Computed values

We ran DFT-r2SCAN on triclinic CuWO4 (+2% [001] uniaxial strain) and found that its cell volume per atom is 11.3 Å³/atom. Measurements on unstrained CuWO4 (P-1) find a volume of 11.10 Å³/atom (diffraction).
We ran DFT-HSE06 on LiVSe2 (R3m) (under biaxial strain of +1.5% in the (0001) plane, other dimensions fixed) and found that its average electron effective mass is 0.57 m_e.
When K2LaNb5O15 (P4/mbm) is calculated with DFT-PBEsol, the directionally averaged hole effective mass (harmonic mean) is 2.180 m_e.
When Bi2OS2 (P4/nmm) (-0.75% biaxial strain in the (001) plane) is calculated with DD-PBE0, the theoretical E_gap is 1.19 eV. In experiments on unstrained Bi2OS2 (tetragonal layered, CeOBiS2 type, P4/nmm), the band gap is 0.99 eV (powder, diffuse reflectance).
When Ir4BSi (C2/m) is calculated with r2SCAN+rVV10 (remark: doubtful: it includes the strain energy of another functional's geometry), the ΔHf is -0.22 eV atom⁻¹.
When Fe5Ni7 (Cmmm) is calculated with DFT-HSE06, the theoretical E_gap is 0.00 eV.
We ran PBEsol+D3 on Sn4Pb (P-3m1) and found that its density of states N(E) averaged over approximately EF ± 0.2 eV is 0.514 states/eV per atom.
When Ruddlesden-Popper Ba2ZrO4 (+1% [001] uniaxial strain) is calculated with DFT-HSE06, the cell volume per atom is 16.9 Å³/atom. When unstrained Ba2ZrO4 (I4/mmm) is measured, the volume is 17.16 Å³/atom (diffraction).
We ran rVV10 on C14H14Cl2HgN2O (P-1) (under 3 GPa pressure) (remark: doubtful) and found that its average electron effective mass is 2.30 m_e.
We ran DFT-PBEsol on TaNb3C4 (P21/m) (under 3 GPa pressure) and found that its cell volume per atom is 10.9 Å³/atom.
We ran DFT-r2SCAN on Fe3Co3Pt2 (Fmmm) (biaxially strained by -2.25% in the (010) plane) (remark: doubtful: it relaxed to a cell whose proportions differ from the given one's by over 8%) and found that its density of states N(E) averaged over approximately EF ± 0.2 eV is 0.595 states/eV per atom, its spin polarization near the Fermi level is -60.23 %, its maximum site-projected spin moment is 3.200 Bohr magnetons, its strain energy per atom is 11.85 meV/atom and its average in-plane stress (tensile positive) is -7.269 GPa.
When Sc5BiSe4 (Immm) (biaxially strained by -0.5% in the (001) plane) is calculated with DFT-r2SCAN, the a is 3.924 angstrom, the unit cell dimension b is 5.572 angstrom, the cell parameter along the c axis is 19.75 angstrom, the theoretical density is 5.765 g/cm³, the average nearest-neighbour interatomic distance is 2.735 angstrom and the shortest center-to-vertex distance in the Bi coordination polyhedron is 2.786 angstrom.
We ran DFT-r2SCAN on Te2SeSO8 (Cm) (-0.5% uniaxial strain along [010]) and found that its a is 13.03 angstrom, its unit cell dimension b is 6.627 angstrom, its cell parameter along the c axis is 4.441 angstrom, its theoretical density is 4.503 g/cm³, its average nearest-neighbour interatomic distance is 1.718 angstrom and its shortest center-to-vertex distance in the O coordination polyhedron is 1.513 angstrom.
When Ca2RuBiO6 (C2/m) is calculated with HSE12, the magnetization M is 0.30 μB per atom.
When CO2 (Pbcn) is calculated with HSE06+D3, the a is 4.866 angstrom, the unit cell dimension b is 6.424 angstrom, the cell parameter along the c axis is 5.953 angstrom, the theoretical density is 1.571 g/cm³ and the average nearest-neighbour interatomic distance is 1.162 angstrom. Experiment gives CO2 (solid, Pa-3) a density of 1.582 g/cm³ (183 K).
We ran DFT-PBEsol on CdHg3STe3 (Amm2) (+2% biaxial strain in the (001) plane) and found that its cell volume per atom is 32.4 Å³/atom.